According to optB86b-vdW, Ba2In2Se5 (Pbca) has a unit cell dimension a of 12.272 Å, a lattice parameter b of 13.653 Å and a c of 13.165 Å. As measured, Ba2In2Se5 (Pbca) has a = 12.225, b = 13.657, c = 13.182 Å (diffraction, on the paper's own axes).

At the r2SCAN, at 300 K with vibrations level, cesium-I shows a mean atomic volume of 131.0 Å³/atom. In experiments on it, the volume is 110.45 Å³/atom (5 K, diffraction).

According to r2SCAN+D3, CeCoIn5 (P4/mmm) (remark: in its own antiferromagnetic order) has a net spin moment of 0.00 Bohr magnetons per atom.

At the G0W0@r2SCAN level, platinum(II) sulfide (PtS) (P4_2/mmc) (on the r2SCAN structure) shows a calculated band-gap energy of 1.43 eV. As measured, it has an optical gap of 0.8 eV (300 K, direct).

According to r2SCANh, D03 Fe3Ga (Fm-3m) has a Fe spin moment of 3.08 Bohr magnetons. In the lab, it shows an ordered moment of 1.7 μB (for Fe).

According to LAK, GdCd4O(BO3)3 (Cm) (on the r2SCAN structure) has a calculated minimum direct band gap of 2.91 eV.

According to PET-OMat (a learned potential that was trained on PBE), at its own relaxed structure and not DFT's, strontium peroxide (SrO2) (I4/mmm) has a heat of formation of -1.88 eV per atom. When SrO2 (I4/mmm) is measured, the formation enthalpy is -637 kJ/mol (tetragonal).

At the B3LYP level, PbVO2(SeO3)F (Pbca) shows a unit cell dimension a of 8.303 Å, a lattice parameter b of 13.346 Å and a c of 10.068 Å. As measured, PbVO2(SeO3)F (Pbca) has a = 8.147, b = 13.026, c = 9.812 Å (293 K, diffraction, on the paper's own axes).

According to PBE0, alpha-beryllium bromide has a calculated minimum direct band gap of 7.24 eV.

According to OFR2, Cr23C6 (Fm-3m) has a unit cell dimension a of 10.467 Å. In the lab, Cr23C6 (Fm-3m) shows a = 10.6 Å.

According to B3LYP, SrCd2Sb2 (P-3m1) (on the r2SCAN+rVV10 structure) has a calculated minimum direct band gap of 0.92 eV.

At the r2SCAN+D4 level, thallium selenoiodide (Tl6SeI4) (P4/mnc) shows a unit cell dimension a of 9.357 Å and a c of 9.878 Å. Experimentally, it has a = 9.18, c = 9.68 Å.

According to MS2, Tl4PbTe3 (I4/mcm) has a mean atomic volume of 31.3 Å³/atom. Experimentally, it has a volume of 31.96 Å³/atom (diffraction).

According to PBE0, aluminum hydride (AlH3) (R-3c) has a unit cell dimension a of 4.415 Å and a c of 11.752 Å. Experimentally, it has a = 4.449, c = 11.804 Å (α).

According to r²SCAN, SmNbO4 (C2/c) has an ε(0) of 20.0. Experiment gives it a static permittivity of 18.8 (ceramic, microwave frequency (GHz)).

According to optB86b-vdW, L12 LaPd3 (Pm-3m) has a heat of formation of -0.82 eV per atom.